We ran PBE+D3(BJ) on In2SbBi in P4mm (under 1.5 GPa) and found that its density of states at the Fermi level is 0.297 states/eV per atom.

We ran DFT (PBEsol) on Fe4Se3Te in Pmm2 (+2% biaxial strain in the (001) plane) and found that its density of states at the Fermi level is 1.063 states/eV per atom, its largest spin moment on one atom is 2.076 μB and its mean in-plane stress, positive in tension is 2.692 GPa.

When Ta in Im-3m is calculated with DFT (PBE), the density of states at the Fermi level is 1.313 states/eV per atom, the mean Fermi velocity is 6.033 10⁵ m/s, the shear modulus (Hill average) is 65.14 GPa, the Young's modulus (Hill average) is 175.8 GPa, the elastic constant C11 is 263.6 GPa and the elastic constant C12 is 159.5 GPa. As measured, it has a shear modulus of 69.04 GPa (averaged experimental value referred to 0 K), a Young's modulus of 186 GPa (wire), a C11 of 262 GPa (single crystal, 298 K) and a C12 of 161 GPa (bcc).

When NiPtSi in P63/mmc (under 10 GPa) is calculated with DFT (PBE), the density of states at the Fermi level is 0.566 states/eV per atom.

When GaS in F-43m is calculated with DFT (LDA), the density of states at the Fermi level is 0.959 states/eV per atom, the mean Fermi velocity is 3.567 10⁵ m/s and the energy relative to the R-3m structure is 465.1 meV/atom.

We ran DFT (LDA) on Ag2CaNI in P4/mmm (on the lattice of Na2CaNI) and found that its density of states at the Fermi level is 0.090 states/eV per atom.

When Al2GaRu2Pt in Cmmm (using the PtNi2GaAl2 cell parameters) is calculated with DFT (PBE), the density of states at the Fermi level is 0.213 states/eV per atom.

When bcc iron (+0.75% strain applied along the [110] axis) is calculated with SCAN, the density of states at the Fermi level is 0.923 states/eV per atom, the mean Fermi velocity is 3.944 10⁵ m/s, the spin polarisation near the Fermi level is -52.77 % and the largest spin moment on one atom is 2.536 μB. Measurements on unstrained Fe (Im-3m) find an ordered moment of 2.2 μB (for Fe, neutron scattering).

We ran DFT (PBE) on Sn3C in R3m and found that its density of states at the Fermi level is 0.410 states/eV per atom and its mean Fermi velocity is 9.255 10⁵ m/s.

We ran DFT (r2SCAN) on ZrCo2Si2 in I4/mmm and found that its density of states at the Fermi level is 0.409 states/eV per atom.

When Sn2ZnCuO6 in R3 (under 4 GPa) is calculated with PBE+D3, the density of states at the Fermi level is 0.474 states/eV per atom, the spin polarisation near the Fermi level is -100 % and the largest spin moment on one atom is 0.628 μB.

When Zr2P2S in P63/mmc is calculated with PW91, the density of states at the Fermi level is 0.055 states/eV per atom.

When Ti3HfN4 in P4/mmm is calculated with DFT (PBE), the density of states at the Fermi level is 0.436 states/eV per atom.

When YCl (yttrium monochloride) in R-3m is calculated with DFT (LDA), the density of states at the Fermi level is 1.963 states/eV per atom and the mean Fermi velocity is 1.249 10⁵ m/s.

When AgLaO2 in P-6m2 (ε_biax = -1.5% in the (0001) plane) is calculated with DFT (PBE), the density of states at the Fermi level is 0.036 states/eV per atom, the energy relative to the unstrained cell is 3.695 meV/atom and the mean in-plane stress, positive in tension is -2.176 GPa.

When rock-salt ZrC in Fm-3m is calculated with DFT (r2SCAN), the density of states at the Fermi level is 0.134 states/eV per atom, the shear modulus (Hill average) is 172.0 GPa, the Young's modulus (Hill average) is 413.3 GPa, the elastic constant C11 is 473.7 GPa, the elastic constant C12 is 109.3 GPa and the elastic constant C44 is 165.5 GPa. When it is measured, the shear modulus is 172 GPa (single crystal, 298 K, carbon-deficient, C/Zr 0.89-0.94), the Young's modulus is 400 GPa (298 K), the C11 is 470 GPa (rock salt (B1)), the C12 is 100 GPa (rock salt (B1)) and the C44 is 159.3 GPa (cubic, single crystal, 298 K).

When NbWS3Se in P3m1 is calculated with DFT (LDA), the density of states at the Fermi level is 0.453 states/eV per atom.

We ran DFT (LDA) on Ge2SbGaTe5 in P3m1 (remark: doubtful) and found that its density of states at the Fermi level is 0.350 states/eV per atom.

We ran revPBE on AgHg2N in P4/mmm and found that its density of states at the Fermi level is 0.364 states/eV per atom and its mean Fermi velocity is 6.667 10⁵ m/s.

We ran DFT (LDA) on CoB (cobalt monoboride) in Cmcm (+1.2% strain applied along the [100] axis) and found that its density of states at the Fermi level is 0.324 states/eV per atom, its mean Fermi velocity is 3.385 10⁵ m/s, its energy relative to the unstrained cell is 0.844 meV/atom and its uniaxial stress, positive in tension is 3.308 GPa.

We ran DFT (LDA) on ReMoTe4 in P-6m2 (under 2 GPa) and found that its density of states at the Fermi level is 0.665 states/eV per atom, its spin polarisation near the Fermi level is 15.54 % and its largest spin moment on one atom is 0.389 μB.

We ran DFT (PBEsol) on V2YRbO6 in P4/mmm and found that its density of states at the Fermi level is 0.337 states/eV per atom, its spin polarisation near the Fermi level is 55.42 % and its largest spin moment on one atom is 0.852 μB.

When HfZrCSe in R3m (+2.4% biaxial strain in the (0001) plane, other dimensions held) is calculated with DFT (PBEsol) (remark: doubtful: the smearing may have much effect on the result), the density of states at the Fermi level is 0.231 states/eV per atom.

When GeBiGaSe4 in I-4m2 is calculated with DFT (PBEsol), the density of states at the Fermi level is 0.292 states/eV per atom.

When Nb2Si2Ge3C in Fmm2 is calculated with rev-vdW-DF2, the density of states at the Fermi level is 0.639 states/eV per atom.

When InTlAsBr in Fmmm is calculated with DFT (PBEsol), the density of states at the Fermi level is 0.225 states/eV per atom.

We ran vdW-DF-cx on WTiS3Se in P3m1 and found that its density of states at the Fermi level is 0.339 states/eV per atom.

We ran r2SCAN+D3(BJ) on hcp tin in P63/mmc and found that its density of states at the Fermi level is 0.480 states/eV per atom, its mean Fermi velocity is 13.56 10⁵ m/s and its energy relative to the diamond structure is 209.7 meV/atom.

We ran DFT (LDA) on W3Mo in Fm-3m (using the TaW3 cell parameters) (remark: doubtful: the k-mesh, or the interpolation on it, may be too coarse) and found that its density of states at the Fermi level is 0.544 states/eV per atom and its mean Fermi velocity is 4.941 10⁵ m/s.

When FeMoPBi in P3m1 (+2.25% [0001]/[1-100] shear strain) is calculated with DFT (LDA), the density of states at the Fermi level is 0.648 states/eV per atom, the mean Fermi velocity is 2.366 10⁵ m/s and the largest spin moment on one atom is 0.000 μB.

When face-centered cubic platinum is calculated with DFT (PBEsol), the density of states at the Fermi level is 1.943 states/eV per atom, the mean Fermi velocity is 4.277 10⁵ m/s, the shear modulus (Hill average) is 66.20 GPa, the Young's modulus (Hill average) is 184.6 GPa, the elastic constant C11 is 360.2 GPa and the elastic constant C12 is 256.2 GPa. Experimentally, Pt (Fm-3m) has a shear modulus of 64 GPa (approximate, depends on sample preparation), a Young's modulus of 168 GPa (fcc), a C11 of 346.7 GPa (single crystal, 300 K) and a C12 of 251 GPa (cubic, single crystal, 298 K).

When karelianite (vanadium sesquioxide) (under 15 GPa) is calculated with DFT (PBE), the density of states at the Fermi level is 0.198 states/eV per atom, the spin polarisation near the Fermi level is -0.94 % and the largest spin moment on one atom is 0.771 μB. Measurements on V2O3 (R-3c) at ambient pressure find an ordered moment of 1.2 μB (for V).